With MACE-MPA-0 (machine-learned potential), we obtain for Cs2SrMnI5Br in #107 a frequency of the highest optical mode at Γ in the computed cell of 162.3 1/cm.
With r2SCAN, we obtain for BaLa in #65 a calculated density of 4.802 g/cm³, an average nearest-neighbor distance of 3.908 Å, a lattice parameter along the a axis of 4.475 Å, a cell parameter along the b axis of 6.408 Å, a c of 6.662 Å and a ⟨d⟩ from the La site to its 8 NNs of 3.960 Å.
With r2SCAN, we obtain for CdZn8 in #139 (remark: without LO-TO splitting) an ω_max(Γ) of 166 1/cm.
Calculations on MgZnSn in P63/mmc with optB88-vdW yield an average volume per atom of 21 Å3/atom.
Calculations on BeTe in #216 ((110) in-plane biaxial strain of -1.2%) with PBEsol yield an average volume per atom of 22 Å3/atom.
Calculations on Cs3RbNi2O4 in #38 with r2SCAN50 yield a calculated band gap E_g of 7.4 eV.
Calculations on KSbTe2 in #160 with OFR2 yield an average electron effective mass of 0.16 m0.
With r2SCAN, we obtain for HfTaNbC2 in #44 ((001) in-plane biaxial strain of -2%) a lowest zone-center optical phonon frequency (negative if imaginary) of 127.8 1/cm.
With PBEsol, we obtain for SrPt2Hg3 in #191 (at the lattice parameters of SrPt2Zn3) an average nearest-neighbor distance of 2.689 Å and a ⟨d⟩ from the Hg site to its 8 NNs of 2.674 Å.
Calculations on BeZnTe2 in #115 (+1.5% uniaxial strain parallel to [001]) with WC yield an average volume per atom of 25 Å3/atom.
With r2SCAN, we obtain for W2NbSi6 in #69 a N(E) within ~0.2 eV of E_F of 0.256 states/eV per atom.
With r2SCAN+D3(BJ)-ATM, we obtain for Sb2OSTe in #12 an average electron effective mass of 0.25 m0.
Calculations on LaZnGa in #44 with PBEsol yield a K_0 of 62 GPa.
With PBEsol, we obtain for YLuO2H2 in P-4m2 a lowest zone-center optical phonon frequency (negative if imaginary) of 90.06 1/cm, an orientationally averaged electronic relative permittivity ε_r,∞ of 5.022, a polarization-averaged long-wavelength refractive index of 2.241 and a birefringence (n_e − n_o) of 0.000.
Calculations on WCo5 in #189 with PET-OMat-S (machine-learned potential) yield a lowest zone-center optical phonon frequency (negative if imaginary) of 147.2 1/cm.
Calculations on SrAu2ZnAl2 in #12 with PBEsol yield a N(E) within ~0.4 eV of E_F of 0.338 states/eV per atom and a frequency of the highest optical mode at Γ in the computed cell of 307.8 1/cm.
Calculations on GaNbO4 in #12 ((001) in-plane biaxial strain of -1.5%) with PBEsol yield an E_strain of 6.156 meV atom⁻¹ and a ⟨σ_∥⟩ (tension positive) of -5.412 GPa.
Calculations on W2Ru3Al3 in #38 with PBEsol yield a lowest zone-center optical phonon frequency (negative if imaginary) of 68.65 1/cm.
With PBEsol, we obtain for YRhGe3 in I4mm a lowest zone-center optical phonon frequency (negative if imaginary) of 93.63 1/cm.
With SevenNet-0 (machine-learned potential), we obtain for CaVB4 in P6/mmm a polycrystalline shear modulus in the Voigt-Reuss-Hill approximation of 108.5 GPa, a VRH Young's modulus of 277.4 GPa, a second-order elastic constant C11 of 393.3 GPa, a second-order elastic constant C12 of 123.8 GPa, a second-order elastic constant C13 of 136.1 GPa and a second-order elastic constant C33 of 311.6 GPa.
With r2SCAN, we obtain for Cu3Si2 in #166 (under +2.25% shear between [0001] and [1-100]) a N(E) within ~0.2 eV of E_F of 0.251 states/eV per atom, an E_strain of 1.250 meV atom⁻¹ and a shear stress of 1.429 GPa.
Calculations on La2CuAu in #38 (at the lattice parameters of La2PtAu) with revTPSS yield a N(E) within ~0.2 eV of E_F of 0.923 states/eV per atom and a mean Fermi speed of 3.028 10⁵ m/s.
Calculations on Ba2MnTeO6 in Fm-3m with MACE-MPA-0 (machine-learned potential) (remark: not the ground state) yield an average volume per atom of 15 Å3/atom. When it is measured, the volume is 13.84 Å³/atom (100 K, diffraction).
With PBEsol, we obtain for SrClBr in #11 an orientationally averaged electronic relative permittivity ε_r,∞ of 3.059 and a polarization-averaged long-wavelength refractive index of 1.749.
With r2SCAN+D3(BJ), we obtain for SO2 in #41 (under 2 GPa) a lowest zone-center optical phonon frequency (negative if imaginary) of 83.74 1/cm.
Calculations on In6WO12 in #148 (-2.4% uniaxial strain parallel to [0001]) with r2SCAN yield an ε_s of 37.
Calculations on LiZnAs in #216 (at the lattice parameters of LiZnP) with HSE06 yield a calculated band gap E_g of 1.5 eV. As measured, unstrained LiZnAs (F-43m) has a band gap of 1.51 eV.
Calculations on Na2LiBrI2 in Cmcm with r2SCAN (remark: doubtful) yield a directionally averaged hole effective mass (harmonic mean) of 0.916 m0.
Calculations on AgAuCuSbTe4 in P222 with LDA yield a N(E) within ~0.2 eV of E_F of 0.660 states/eV per atom.
Calculations on TiAgAu in #107 with PBEsol yield a N(E) within ~0.2 eV of E_F of 0.605 states/eV per atom, a mean Fermi speed of 2.134 10⁵ m/s, a spin polarization around the Fermi energy of 29.05 %, a second-order elastic constant C11 of 162.1 GPa, a second-order elastic constant C12 of 176.7 GPa and a second-order elastic constant C13 of 112.8 GPa.
Calculations on CsHS3 in #4 with r2SCAN yield an average electron effective mass of 1.09 m0.
With r2SCAN+D3(BJ), we obtain for Bi2Te3-type In2Te3 in R-3m (+3% uniaxial strain along [11-20]) a N(E) within ~0.2 eV of E_F of 0.231 states/eV per atom, an E_strain of 4.937 meV atom⁻¹ and a stress along the uniaxial loading direction (positive for tension) of 1.632 GPa.